How well do first-principles methods describe delta-Er2S3 (P21/m)?

Volume: calculated: vdW-DF2 24.81 Å³/atom; SCAN 22.81 Å³/atom; r²SCAN+rVV10 22.78 Å³/atom; HSE06 hybrid DFT 23.09 Å³/atom; vdW-DF-cx 22.51 Å³/atom; DFT-LDA 21.67 Å³/atom; HSE06+D3 22.12 Å³/atom; BLYP 24.54 Å³/atom; MS2 22.79 Å³/atom; B3LYP 24.07 Å³/atom; PBE0 23.08 Å³/atom; DFT (PBE) 23.35 Å³/atom; DFT (PBEsol) 22.33 Å³/atom; r²SCANh 23.03 Å³/atom | measured: 22.95 Å³/atom (diffraction)
Band gap: calculated: r²SCAN+U, with Er³⁺ and U = 5 eV, on the r²SCAN structure 1.69 eV | measured: 2.58 eV (monoclinic, single crystal)
Density: calculated: r2SCAN meta-GGA 6.2 g/cm³ | measured: 6.21 g/cm³ (monoclinic, theoretical density); 6.07 g/cm³ (monoclinic, 298 K)